Calculated properties

According to r2SCAN+rVV10, Al4SiO8 (space group P-1) has a shear modulus μ of 89 GPa and a Young's modulus E of 229 GPa.
At the r2SCAN+U level, VCa5O6 (space group C2/m) shows a net spin moment of 0.00 μB per atom.
At the r2SCAN0 level, Nb2ScO6 (space group P2_1/c) shows a ΔHf of -3.19 eV/atom.
At the hybrid DFT (HSE06) level, Al4CdAs4Se (space group R3m) (temperature: 300, grain: 1) shows a κL along c at 300 K (HSE06, phonon BTE) of 5.79 W m⁻¹ K⁻¹.
According to DFT (r2SCAN), Sc4N3 (space group R-3m) has a net spin moment of 0.00 μB per atom.
At the r2SCAN, for the best-conducting or the mean polarisation level, Sc4Bi3Se (space group Cmmm) (remark: above a zero of ε1 at 0.69 eV that is too damped to count) shows an energy of the lowest-lying plasmon mode for the most conducting or the mean polarization of 15.69 eV.
At the full matrix elements in PBEsol, on HSE06's bands level, Cd2TeS (space group I-42d) shows a μn computed using full matrix elements of 780 cm² V⁻¹ s⁻¹.
According to DFT-PBEsol, NbInS2 (space group P-6m2) has an electrical resistivity at 300 K of 55.6 μΩ-cm.
According to B3LYP, Ruddlesden-Popper barium orthoplumbate has a computed band-gap energy of 2.66 eV. Experimentally, it has a band gap of 1.7 eV (tetragonal, powder).
At the r2SCANh level, W4Ca7O19 (space group C2/m) (remark: without LO-TO splitting) shows a highest phonon wavenumber at q = 0 (without LO–TO splitting) of 948 cm⁻¹.
At the DFT (r2SCAN) level, BaGa2GeS6 (BGGS) (space group P1) shows a lattice thermal conductivity along the a axis at 300 K from the Boltzmann transport equation with r2SCAN of 0.94 W m⁻¹ K⁻¹, a phonon thermal conductivity along b at 300 K from r²SCAN Boltzmann transport calculations of 0.94 W m⁻¹ K⁻¹, a lattice thermal conductivity κL in the c direction at 300 K from the phonon BTE with the r2SCAN functional of 0.90 W m⁻¹ K⁻¹, a Λ at κ_cum/κL = 0.5 (r2SCAN phonon BTE, 300 K) of 17.1 nm, a lattice contribution to the thermal conductivity at 300 K (directional average, single isotope per element, r2SCAN + BTE) of 0.95 W m⁻¹ K⁻¹ and a four-phonon contribution to the total scattering rate of heat-carrying phonons at 300 K (BTE, r2SCAN) of 14.3 %. Experiment gives BaGa2GeS6 (R3) a thermal conductivity of 0.91 W/(m K) (in the basal plane, 298 K) and a thermal conductivity of 1.1 W/(m K) (along c, 298 K).
At the DFT (r2SCAN) level, CaNi5Si2 (space group I4/mmm) shows a ΔHf of -0.27 eV/atom.
At the DFT (r2SCAN) level, Hg2Ca (space group P6/mmm) shows a net spin moment of 0.00 μB per atom.
At the Boltzmann equation in r2SCAN+U level, Ni2MnTi3(AsO4)6 (space group R3) (remark: without scattering by spins) shows a ratio of maximum to minimum directional lattice thermal conductivity at 300 K from the Boltzmann transport equation with r2SCAN+U of 1.05, a lattice thermal conductivity along the least conductive direction at 300 K (BTE, r2SCAN+U) of 1.70 W m⁻¹ K⁻¹ and an average κ_lat (r2SCAN+U, 300 K) of 1.76 W m⁻¹ K⁻¹.
According to hybrid DFT (HSE06), CaCl2 (space group Pbcn) has a computed smallest direct band-gap energy Eg,dir of 7.11 eV. In experiments on CaCl2 (Pnnm), the band gap is 10.5 eV (single crystal, XPS and quantum yield).
According to DFT (r2SCAN), HfZrCN (space group R3m) has a bulk modulus B0 of 255 GPa.
According to DFT (r2SCAN), Cu2Ga2Te3S (space group C2) has a mean atomic volume of 24.9 Å³/atom.
According to hybrid DFT (HSE06), Dy2Sn2O7 (space group Fd-3m) has a mean atomic volume of 12.7 Å³/atom.
According to MPB, on r2SCAN with the gap of HSE06, AlLaCaO4 (space group Cmcm) has a lower wavelength bound of a waveguide's anomalous-dispersion regime of 557 nm.
At the hybrid DFT (HSE06) level, GaYN2 (space group Pna2_1) shows a net spin moment of 0.00 μB per atom.
According to Boltzmann equation in the hybrid HSE06+D3, Sb2Te2S (space group R-3m) (temperature: 300) has an orientationally averaged κph at T = 300 K from the BTE with HSE06 force constants of 2.06 W m⁻¹ K⁻¹, a HSE06-BTE phonon thermal conductivity at 300 K, minimised over all directions of 1.11 W m⁻¹ K⁻¹, a HSE06 Boltzmann-transport lattice thermal conductivity anisotropy (highest/lowest direction) at 300 K of 2.28, an average fractional linewidth Γ/ω at T = 300 K from the HSE06 phonon BTE of 3.30 % and an off-diagonal share of the lattice thermal conductivity at 300 K in an HSE06 BTE calculation of 10.00 %.
At the Meep, on r2SCAN level, YMgSn (space group I4/mmm) shows an extinction ratio of the wire grid at 365 nm of 31.2 dB and a wire-grid polarizer transmittance at 365 nm of 65 %.
According to r2SCAN+U, RbO3 (rubidium ozonide) (space group P2_1/c) has a net spin moment of 0.00 μB per atom.
According to DFT (r2SCAN), Ga3Se4 (space group Fd-3m) has a shear modulus μ of 21 GPa and a Young's modulus E of 56 GPa.